According to SCAN, CrAlHfN3 (I4mm) (remark: doubtful: the cell isn't fully relaxed) has a density of states within about 0.2 eV of the Fermi level of 0.171 states/eV per atom, a spin polarisation near the Fermi level of -42.73 % and a largest spin moment on one atom of 0.519 μB.

According to PET-OMat-S (machine-learned potential), MgHgZn2 (#225) has a volume of 18.5 Å³ per atom.

According to PBE, Cr2HfZrN4 (#65) (under biaxial strain of -4.5% in the (001) plane, other dimensions fixed) has a mean distance to the nearest neighbour of 2.092 Å, a shortest distance from Zr to its first shell of neighbours of 2.107 Å and a longest distance from Zr to its first shell of neighbours of 2.180 Å.

At the PBE level, LiLaZrTiO6 (#10) (remark: doubtful) shows a hole mass (harmonic mean over directions) of 1.661 m_e.

At the PBEsol level, Pt2PdNiSi4 (#6) ((001) plane strained biaxially by +2%) shows a longest distance from Si to its first shell of neighbours of 2.764 Å and a strain normal to the (001) plane of -1.960 %.

According to PBEsol, a two-dimensional structure of HfNbSe3Te (remark: doubtful) has a work function of 4.70 eV.

At the PBE level, TaNbO5 (P21/m) (+1.12% shear strain between [100] and [010]) shows a mean electron mass of 0.58 electron masses.

According to PET-MAD-S 1.6+D3(BJ) (machine-learned potential), Ga4TeSe3 (#156) ((0001) plane strained biaxially by -1%) has an energy relative to the unstrained cell of 1.813 meV/atom and a mean in-plane stress, positive in tension of -1.141 GPa.

According to revPBE, baddeleyite-type titanium dioxide ((010) plane strained biaxially by -1.5%) has a volume of 10.0 Å³ per atom. Experimentally, unstrained TiO2 (P21/c) has a volume of 8.68 Å³/atom (diffraction).

At the rVV10 level, SnSTe (#187) shows a density of 5.504 g/cm³, a mean distance to the nearest neighbour of 2.911 Å, a lattice constant a of 3.711 Å, a lattice constant c of 28.17 Å and a mean distance from the Sn site to its 6 nearest neighbours of 3.012 Å.

At the PBEsol level, TaNb2N3 (#139) shows a lattice constant a of 3.097 Å, a lattice constant c of 13.14 Å, a density of 10.77 g/cm³ and a mean distance to the nearest neighbour of 2.162 Å.

According to BLYP, nickel(II) oxide (NiO) (#166) ((0001) plane strained biaxially by +2%) has a largest spin moment on one atom of 1.341 μB. As measured, unstrained NiO (NaCl type, rhombohedrally distorted, R-3m) has an ordered moment of 1.8 μB (for Ni).